Simulation summary

When rhombohedral La₃Au₃Bi₂AsH₃ (space group R3) is calculated with SCAN, the volume is 20.5 Å³ per atom.

We ran PET-MAD-S 1.6 (machine-learned potential) on monoclinic Lu₂OS₂ (space group P2₁/c) and found that its volume is 18.1 Å³ per atom.

When tetragonal Ag₈Ga (space group I4/mmm) is calculated with PET-OMat-S (machine-learned potential), the volume is 17.7 Å³ per atom.

We ran rVV10 on monoclinic C₆H₈N₂Te₂ (space group P2₁/c) (at 4.5 GPa) and found that its volume is 10.3 Å³ per atom.

When tetragonal Au₂AgSb (space group P4/mmm) is calculated with PBEsol+D3(BJ), the volume is 20.3 Å³ per atom.

When tetragonal TiNi₂In (space group P4/mmm) is calculated with PET-OMat-S (machine-learned potential), the volume is 14.7 Å³ per atom.

We ran PET-OMat-S (machine-learned potential) on TiCoGe (space group P-62m) and found that its volume is 13.8 Å³ per atom.

When tetragonal Ba₂CaNAs (space group P4/mmm) is calculated with GGA-PBEsol, the volume is 27.7 Å³ per atom.

We ran GGA-PBEsol on tetragonal LaNiCuSi₂ (space group P4/nmm) (+1% biaxial strain in the (001) plane) and found that its volume is 16.3 Å³ per atom.

When tetragonal Mg₃CdSn₂O₆ (space group P4mm) is calculated with rev-vdW-DF2, the volume is 16.4 Å³ per atom.

We ran HSE03 on Ti2Fe2Rh2SiAl (space group P-4m2) and found that its volume is 12.9 Å³ per atom.

We ran r²SCAN+D3(BJ) on V2Sn3S10 (space group C2/m) and found that its volume is 21.2 Å³ per atom.

When MgMnMo2O8 (space group P2) (+0.5% biaxial strain in the (010) plane) is calculated with r²SCAN, the volume is 11.1 Å³ per atom.

When trigonal Sc₂O₂Se (space group P3̄m1) is calculated with HSEsol, the volume is 13.9 Å³ per atom.

We ran GGA-PBEsol on tetragonal Na₂PbSiSe₄ (space group I4̄2m) and found that its volume is 30.6 Å³ per atom.

We ran SevenNet-l3i5 (machine-learned potential) on orthorhombic MnCoNi₆ (space group Pmm2) (+1.5% uniaxial strain along [001]) and found that its volume is 11.0 Å³ per atom.

We ran r²SCAN-L on hexagonal MoPt₅ (space group P6̄2m) and found that its volume is 15.6 Å³ per atom.

When CaYAg2Ga4 (space group Amm2) (-3% uniaxial strain along [100]) is calculated with r²SCAN, the volume is 19.3 Å³ per atom.

When tetragonal Ba₂OsP₂ (space group I4/mmm) (at 4 GPa) is calculated with r²SCAN, the volume is 28.4 Å³ per atom.

When orthorhombic IrAsTe (space group Pca2₁) (-2.25% uniaxial strain along [010]) is calculated with HSE, the volume is 19.3 Å³ per atom.

Measurements on unstrained NiTi (P-3) find a volume of 13.66 Å³/atom (diffraction). We ran PET-OMAD-S (machine-learned potential) on trigonal NiTi (space group P3̄) (+2% biaxial strain in the (0001) plane) and found that its volume is 13.2 Å³ per atom.

We ran r²SCAN on rhombohedral Pb₂SnCdTe₄ (space group R3m) (R3m order with 20% unlike pairs) and found that its volume is 32.5 Å³ per atom.

In experiments on unstrained C6Al2Cl10N2S4 (P-1), the volume is 22.63 Å³/atom (293 K, diffraction). When C6Al2Cl10N2S4 (space group P-1) (-2% uniaxial strain along [001]) is calculated with r²SCAN+D3(BJ), the volume is 21.8 Å³ per atom.

When rhombohedral Sc₄RhCu₂In (space group R3̄m) is calculated with PET-OMat-S (machine-learned potential), the volume is 18.5 Å³ per atom.